Calculated properties

Bi2GaSe4 (space group R-3m); RPBE (remark: on (0001)); EDL capacitance calculated with the RPBE functional: 11.9 μF/cm²; PZC (RPBE): 0.10 V
body-centered cubic wolfram, (110) slab; DFT (r2SCAN) (remark: on (110), with the saddle 0.15 eV below the gas); dissociative adsorption barrier of gas-phase H2O (r2SCAN): 0.00 eV
alpha-strontium monoaluminate; DFT (r2SCAN); heat of formation: -3.3 eV/atom; vs measured: formation enthalpy = -554.98 kcal/mol (298 K)
AlCe3N (space group Pm-3m); DFT (PBEsol); volumetric mass density: 6.95 g/cm3; decomposition energy (negative if stable): 28 meV per atom; D(EF): 1.68 per eV per atom
δ-tantalum oxide nitride; hybrid DFT (HSE06); computed smallest valence-to-conduction band separation at the same k-point: 3.06 eV; computed fundamental gap including spin–orbit effects: 2.63 eV; vs measured: TaON (C2/m): smallest direct gap = 2.59 eV (powder, optical); TaON (P21/c): band gap = 2.5 eV
Cl2Gd2N (space group P-3m1); r²SCAN+rVV10 (remark: the magnetic order is undecided); largest local moment: 7.00 Bohr magnetons; μ_0M_s: 1.60 T; absolute value of the spin polarization at EF: 13 %; FM stabilisation energy against the most favourable competing order: 0.0 meV per magnetic atom
OsPa (space group Cmcm), neutral V_Os; DFT (r2SCAN); vacancy-induced change in total magnetic moment: 0.00 Bohr magnetons
BaTi6O13 (space group P-1); DFT (r2SCAN); G: 57 GPa; tensile modulus: 149 GPa